[PBEsol] ordered Si₀.₅Sn₀.₅ in P3m1, -0.75% biaxial strain in the (0001) plane: hole eff. mass (directional harmonic avg.) = 0.107 m₀, E_strain = 1.415 meV per atom, mean in-plane stress σ∥ (positive = tensile) = -1.119 GPa
[WC] F6 Hg1 Ni1 in R3̄ (remark: doubtful): hole eff. mass (directional harmonic avg.) = 3.468 m₀
[r2SCAN] Zn8SSe2Te5 in Pmm2: hole eff. mass (directional harmonic avg.) = 0.295 m₀
[MGGAC] Al1 B2 Er1 O6 in R3̄ (remark: doubtful): hole eff. mass (directional harmonic avg.) = 2.312 m₀
[r2SCAN] Ba1 La2 O4 in Cmcm, +0.75% uniaxial strain along [100] (remark: doubtful): hole eff. mass (directional harmonic avg.) = 1.758 m₀
[PBEsol] Ga2STe2 in Imm2, +1.5% biaxial strain in the (100) plane, other dimensions held: hole eff. mass (directional harmonic avg.) = 0.362 m₀, E_strain = 2.392 meV per atom, mean in-plane stress σ∥ (positive = tensile) = 1.019 GPa
[PBEsol] GeSiO4 in Fdd2, +3% uniaxial strain along [001], other dimensions held: hole eff. mass (directional harmonic avg.) = 2.743 m₀, E_strain = 5.661 meV per atom, uniaxial normal stress (compression negative) = 4.132 GPa
[r2SCAN+rVV10] O6 Sb1 Y3 in R3̄ (remark: doubtful): hole eff. mass (directional harmonic avg.) = 2.128 m₀
[r2SCAN] Ge1 O2 in C2/m, +0.5% uniaxial strain along [001] (remark: doubtful): hole eff. mass (directional harmonic avg.) = 3.563 m₀
[r2SCAN] Ga3N2As in R32: hole eff. mass (directional harmonic avg.) = 1.818 m₀
[HISS] CsHS in P21/m (remark: doubtful): hole eff. mass (directional harmonic avg.) = 1.360 m₀
[PBEsol] Ba1 O12 Sn4 Sr1 Ti2 in I4mm, +1% biaxial strain in the (001) plane: hole eff. mass (directional harmonic avg.) = 1.005 m₀, E_strain = 1.432 meV per atom, mean in-plane stress σ∥ (positive = tensile) = 1.992 GPa
[LDA+U] Cu1 O7 S2 in P1̄, at 9 GPa (remark: doubtful): hole eff. mass (directional harmonic avg.) = 2.192 m₀
[vdW-DF2] C10O10Re2 in C2/c (remark: doubtful): hole eff. mass (directional harmonic avg.) = 3.863 m₀
[LDA] 2H-WSe₂, +2.25% shear strain between [11-20] and [1-100]: hole eff. mass (directional harmonic avg.) = 0.885 m₀; vs experiment: WSe2 (single layer, P63/mmc): hole mass = 0.54 m_e (monolayer, film, ARPES)
[vdW-DF2] Ba1 Mg3 O6 Sr2 in C2, +1.5% shear strain between [100] and [010]: hole eff. mass (directional harmonic avg.) = 2.872 m₀